Calculated properties

With r2SCAN, we obtain for MgYCuP2 [P3m1, no. 156] a cell parameter a of 4.026 Å and a c-axis length of 6.733 Å.
Calculations on In4S2SeTe3 [Imm2, no. 44] with r2SCAN yield a cell parameter a of 4.161 Å, a lattice parameter b of 5.711 Å, a c-axis length of 22.53 Å, a density of 6.112 g/cc, a mean nearest-neighbour distance of 2.802 Å and an average distance between In and its 6 nearest neighbours of 2.948 Å.
Calculations on zirconium replacing lanthanum (Zr_{La}) in LaCoC [P4_2/mmc, no. 131] (on 1 of 8 sublattice sites) with PBEsol yield a cell parameter a of 3.607 Å, a c-axis length of 7.435 Å, an average distance from the impurity site to the 4 nearest atoms of 2.400 Å and a ΔV_atom/V_atom of -3.303 %.
Calculations on Ag substituting for Pt in L12 Pt3Sn [Pm-3m] (1 in 24) with r2SCAN yield a cell parameter a of 4.030 Å, an average distance from the impurity site to the 12 nearest atoms of 2.859 Å and a ΔV_atom/V_atom of 0.378 %.
Calculations on Ba2BiSbO6 [R-3, no. 148] with r2SCAN yield a cell parameter a of 6.080 Å and a c-axis length of 14.73 Å. When it is measured, a = 6.059, c = 14.781 Å (diffraction).
With r2SCAN+D3(BJ), we obtain for HfZr2TaSe8 [C2/m] a cell parameter a of 25.57 Å, a lattice parameter b of 3.691 Å and a c-axis length of 6.409 Å.
With r2SCAN, we obtain for Zr6CoAs2 [P31m, no. 157] a cell parameter a of 7.509 Å and a c-axis length of 3.568 Å.
Calculations on Sr2Ag4ZnAl3 [P-4m2, no. 115] with r2SCAN yield a cell parameter a of 4.567 Å and a c-axis length of 10.55 Å.
With r2SCAN, we obtain for Cd3NiAu2 [P4/mmm, no. 123] a cell parameter a of 3.062 Å, a c-axis length of 11.18 Å, a density of 12.51 g/cc, a mean nearest-neighbour distance of 2.816 Å and an average distance between Ni and its 12 nearest neighbours of 2.816 Å.
With PBEsol, we obtain for FeVO4 [I-4m2] a cell parameter a of 5.759 Å and a c-axis length of 8.181 Å.
Calculations on Ru5Rh [P-6m2, no. 187] with r2SCAN yield a cell parameter a of 2.703 Å and a c-axis length of 12.83 Å.
Calculations on MnNi3 [I4/mmm, no. 139] with r2SCAN (remark: not the ground state) yield a cell parameter a of 3.574 Å and a c-axis length of 7.050 Å.